Crystal	Symmetry	Case	Functional	Remark	Result	experiment
TaCl4	C2/m, No. 12	-	HSEsol	-	calculated lowest direct bandgap 2.20 eV	-
Fe2BP3O12	P63/m	on the r2SCAN+U structure	PBE0	-	calculated lowest direct bandgap 4.93 eV	-
CoP3 skutterudite	-	geometry: r2SCAN	r2SCAN+DMFT at 600 K with a fixed double counting, paramagnetic	-	calculated bandgap energy 0.00 eV	band gap 0.43 eV (skutterudite, 298 K)
CdI2-type ZrSe2	-	lattice parameters and atomic positions from r2SCAN+rVV10	B3LYP	it relaxed far from the starting structure	calculated lowest direct bandgap 2.16 eV	smallest direct gap 1.61 eV
zinc blende InP	F-43m, No. 216	-	BLYP	-	unit cell dimension a 6.073 Å	a = 5.9 Å (zincblende, 298 K)
GdAlO3 perovskite	Pnma	-	PBEsol	of the electrons alone, at long wavelengths, on the crystal relaxed again in that	birefringence 0.0339	-
A15 Nb3Pb	Pm-3n	-	BEEF-vdW	-	net spin moment 0.00 μ_B/atom	-
LiClO4	Pnma, No. 62	-	optB88-vdW	-	mean atomic volume 11.8 A^3/atom	volume 12.05 Å³/atom (diffraction)
Lu5In3	P6_3/mcm, No. 193	-	LAK	-	E_form -0.39 eV/atom	-
half-Heusler MnNiSb	F-43m	-	PBE+D3	-	net spin moment 1.33 μ_B/atom	saturation moment per atom 1.4 μB (ground state)
InSb2Se4Br	C2/m	-	SCAN	-	E_form -0.44 eV/atom	-
C11b MoSi2	-	-	r2SCAN+rVV10	-	unit cell dimension a 3.196 Å; lattice parameter c 7.810 Å	a = 3.21, c = 7.88 Å (MoSi2 type (C11b))